First-principles data

Task: estimate the PBE result for a neutral O monovacancy (site 1 of 2) in rhombohedral NbBiNa2O6 (#146) (relative to the pure elements, supercell of 30 atoms) (remark: doubtful: it includes the strain energy of another functional's geometry).
Answer: formation energy E_f 0.27 eV

Q: What does AM05 give for the (11-20) surface of InScN2 (P3m1) (5.3 Å film)?
A: The computed lowest direct band-gap energy E_dir is 1.260 eV.

Q: What does PBEsol give for monoclinic tantala (#12)?
A: The length of lattice vector a is 8.560 Å, the lattice parameter b is 6.725 Å and the lattice parameter c is 5.796 Å.

Task: estimate the PBEsol result for a hexagonal close-packed nickel(0001) slab (d_slab = 4.0 Å).
Answer: work function φ 5.18 eV
In the lab, Ni (phase not stated) shows a work function of 5.22 eV (one particular crystal face).

Task: estimate the r²SCAN result for an orthorhombic MoTiSi4(110) slab (#22) (d_slab = 8.2 Å) (remark: doubtful: it includes the strain energy of another functional's geometry).
Answer: surface energy per unit area 2.43 J/m²

Task: estimate the PBE0 result for the (110) surface of ScAlN2 (P4/mmm) (17.2 Å film).
Answer: IP 4.50 eV

Q: What does HSE06@PBE give for a sheet of InGaS2 (P63mc) (2 layers)?
A: The computed bandgap energy is 2.24 eV.

Task: estimate the r²SCAN result for a neutral Ag interstitial in hcp elemental silver (#194) (in-plane strain: -0.75% biaxial, plane: (0001), cell size: 36 atoms, μi = μi(pure element)) (remark: doubtful: it includes the strain energy of another functional's geometry).
Answer: formation energy E_f 2.94 eV

Q: What does PBEsol give for a tetragonal AgCeSb2(100) slab (#129) (d_slab = 8.7 Å) (remark: doubtful)?
A: The average DOS within approximately ±0.2 eV of the Fermi level is 1.498 states/eV per atom and the DOS spin polarization near EF is 56.85 %.

Q: What does PBE+D3(BJ) give for a 2D form of monoclinic ordered Hf0.8Ti0.2Se2 (#12) (layer number N = 1)?
A: The E_form is -1.17 eV per atom.

Task: estimate the PET-OMat-S (machine-learned potential) result for TaMoN2 (P-3m1).
Answer: E_form -0.72 eV per atom

Task: estimate the PBEsol result for cubic ordered Cs0.875K0.125F (#225) (remark: doubtful).
Answer: orientationally averaged effective hole mass (harmonic average) 1.761 mₑ

Q: What does PBE give for orthorhombic Cs3BrI2 (#65)?
A: The average electron effective mass is 0.30 mₑ.

Q: What does PBE give for Cd substituting for Al in rhombohedral Al2YLaO6 (#155) (on 1 of 8 sublattice sites)?
A: The cell spin magnetic moment is 1 μ_B and the maximum local spin moment is 0.107 μ_B.

Task: estimate the PBE result for the (111) surface of K (Im-3m) (16.6 Å film).
Answer: work function φ 2.22 eV
As measured, K (Im-3m) has a work function of 2.3 eV (approximate).

Q: What does PET-OMat-S (machine-learned potential) give for Si substituting for N (site 1 of 4) in trigonal ordered Ga0.75Al0.25N (#156) (on 1 of 16 sublattice sites)?
A: The substitution energy is 6.92 eV.

Q: What does PET-OMat-S (machine-learned potential) give for orthorhombic NbTiSi2 (#71)?
A: The E_form is -0.45 eV per atom.

Q: What does LDA give for the (001) surface of pyrite-type NiS2 (Pa-3) (8.3 Å film)?
A: The work function φ is 5.16 eV.

Q: What does PBE give for tetragonal ordered CdS0.6Te0.4 (#119)?
A: The min. optical phonon freq. at Γ (imag. as negative) is 25.49 1/cm.

Q: What does PBE+rVV10L give for a 2D form of monoclinic SnSSe (#8) (layer number N = 1) (remark: doubtful)?
A: The IP is 6.20 eV.

Q: What does PBE give for a tetragonal Pd2ScNa(110) slab (#123) (d_slab = 6.8 Å)?
A: The surface energy per unit area is 0.88 J/m².

Q: What does PBE+D3(BJ) give for Sb substituting for Se in 2H-WSSe (on 1 of 8 sublattice sites) (remark: doubtful: the moment doesn't fit the electron count, so bands are partly filled on this k-mesh)?
A: The computed widest gap in the density of states around EF is 0.683 eV and the computed gap between the highest occupied and lowest unoccupied levels is 0.000 eV.
In the lab, WSSe (P3m1) shows an optical gap of 1.84 eV (film, 1 layer, photoluminescence band centre).

Q: What does PBEsol give for tetragonal CuLaBaBO5 (#100)?
A: The E_form is -2.59 eV per atom.

Q: What does PET-OMat-S (machine-learned potential) give for a monoclinic Zn6TeS2Se3(100) slab (#5) (d_slab = 6.0 Å)?
A: The surface energy per unit area is 0.37 J/m².